DFT results

Calculations on LaRh4Zn8 (I4/mmm) with DFT-r2SCAN yield a cell volume per atom of 15.7 Å³/atom.

With DFT-r2SCAN, we obtain for Ba2SrO3 (Immm) a cell volume per atom of 19.9 Å³/atom.

With DFT-r2SCAN, we obtain for Li4US5 (I4/m) a cell volume per atom of 18.2 Å³/atom.

With DFT-r2SCAN, we obtain for ZrAu9 (C2/m) a cell volume per atom of 17.9 Å³/atom.

With DFT-r2SCAN, we obtain for Cr5CoIr6 (Immm) a cell volume per atom of 13.4 Å³/atom.

With DFT-r2SCAN, we obtain for Ca3Pt6SiB2 (R-3m) a cell volume per atom of 16.1 Å³/atom.

With r2SCAN+U, we obtain for Nd2Cu2O5 (Pbam) a cell volume per atom of 12.0 Å³/atom.

Calculations on ZrSiAs (P4/nmm) with DFT-r2SCAN yield a cell volume per atom of 18.2 Å³/atom.

Calculations on BaMgPdZn (R3m) with DFT-r2SCAN yield a cell volume per atom of 26.5 Å³/atom.

With r2SCAN+rVV10, we obtain for C2H6TeI2 (C2/c) a cell volume per atom of 18.1 Å³/atom. In the lab, it shows a volume of 18.22 Å³/atom (120 K, diffraction).

Calculations on Mg5RhPd6 (Immm) with DFT-r2SCAN yield a cell volume per atom of 15.4 Å³/atom.

Calculations on Fr2RbAsCl6 (Fm-3m) with r2SCAN+rVV10 yield a cell volume per atom of 33.9 Å³/atom.

With DFT-r2SCAN, we obtain for BaIr2PdGa4 (R-3m) a cell volume per atom of 19.0 Å³/atom.

With DFT-r2SCAN, we obtain for YTi4Ru5 (P4/mmm) a cell volume per atom of 15.4 Å³/atom.

Calculations on BaRh2In3 (Cmcm) with DFT-r2SCAN yield a cell volume per atom of 23.6 Å³/atom.

With DFT-r2SCAN, we obtain for LaAgZnGa2 (I-4m2) a cell volume per atom of 20.3 Å³/atom.